Calculated properties

1. CoIrGeSi3 [R3m]: DFT (PBEsol) bulk modulus K 169 GPa
2. AuPd4 intermetallic [Immm]: EAM (force field) bulk modulus K 184 GPa
3. Zr2RhCu3Al2 intermetallic [P3m1]: PET-OMat-S (machine-learned potential) bulk modulus K 132 GPa
4. lithium niobium ruthenium silicide LiNbRuSi [F-43m]: DFT (PBEsol) bulk modulus K 193 GPa
5. Ti2SiBiTe2 [P-4m2]: HSE06+D3(BJ) bulk modulus K 106 GPa
6. PdGe [Cmcm], on the lattice of PdSb: DFT (PBEsol) bulk modulus K 42 GPa
7. vanadium molybdenum boride VMo3B4 [Cmc2_1], Cmc21 order with 50% unlike pairs: PET-OMAD-S (machine-learned potential) bulk modulus K 280 GPa
8. CrCo7 intermetallic [P-6m2]: DFT (r2SCAN) (remark: doubtful) bulk modulus K 112 GPa
9. rocksalt yttrium monoselenide: DFT (r2SCAN) bulk modulus K 85 GPa [experimental value: bulk modulus = 82 GPa (powder, high-pressure energy-dispersive XRD)]
10. MoAu5 [Cmmm]: DFT (r2SCAN) (remark: not the ground state) bulk modulus K 147 GPa
11. magnesium indium fluoride MgInF5 [Immm]: DFT (PBEsol) bulk modulus K 80 GPa
12. Ti4InSiC2 [P-6m2]: hybrid DFT (HSE06) bulk modulus K 161 GPa
13. Ca4SbS2Cl [I4/mmm]: hybrid DFT (HSE06) bulk modulus K 45 GPa
14. Ta2Mo5 [I4/mmm]: DFT (r2SCAN) bulk modulus K 254 GPa
15. CeBr3 [P63/m]: MACE-MPA-0 (machine-learned potential) bulk modulus K 22 GPa
16. strontium calcium bismuth oxide SrCa4Bi2O2 [Pmm2]: SevenNet-0+D3(BJ) (machine-learned potential) bulk modulus K 53 GPa